Task: estimate the DD-r2SCANH result for Ag$_3$CuS$_2$ (I4$_1$/a) (-0.8% isotropic strain within the (001) plane) (remark: doubtful).
Answer: absorption index k at 589 nm 0.195

Q: What does r2SCAN+D3(BJ) give for C$_{12}$H$_{12}$Br$_4$CuN$_2$ (P$\bar{1}$) (P = 4 GPa)?
A: The volume is 10 Å^3/atom.
Experiment gives C12H12Br4CuN2 (P-1) at ambient pressure a volume of 12.62 Å³/atom (120 K, diffraction).

Q: What does PBEsol give for cubic Laves phase HfW$_2$ (with the lattice vectors of TaW$_2$)?
A: The compression modulus is 284 GPa.

Task: estimate the CAM-B3LYP result for CuAlTiSe$_4$ (I$\bar{4}$).
Answer: strong optical absorption onset E$_{onset}$ at 10 μm⁻¹ 5.114 eV, spectral reflectance at 589 nm 16.58 %, n at 589 nm 2.373, absorption index k at 589 nm 0.000, n at 193 nm 2.242 and absorption index k at 193 nm 1.818

Task: estimate the PET-OMat-S (machine-learned potential) result for Ir$_3$Ni$_2$ (I4/mmm) (remark: without LO-TO splitting).
Answer: highest phonon wavenumber at q = 0 (without LO–TO splitting) 243 cm^-1

Task: estimate the PBEsol result for PbSnTeSe (Pmm2) (-1.5% uniaxial strain along [100], other dimensions held).
Answer: E$_{strained}$ − E$_{unstrained}$ 1.741 meV atom⁻¹ and uniaxial normal stress (compression negative) -1.162 GPa

Task: estimate the HSE06 result for Ca$_2$TeF$_2$ (P$\bar{3}$m1) (-1% isotropic strain within the (11$\bar{2}$0) plane).
Answer: cell parameter a 4.155 Å, length of lattice vector c 6.909 Å, ρ 3.910 g cm⁻³, mean NN distance 2.426 Å, shortest F nearest-neighbour distance 2.260 Å and longest F bond length in the first coordination shell 2.550 Å

Q: What does r2SCAN+D3(BJ) give for Sr$_2$CaSn$_3$O$_9$ (Pm)?
A: The harmonic average of the effective mass of holes over crystal directions is 2.201 m_0.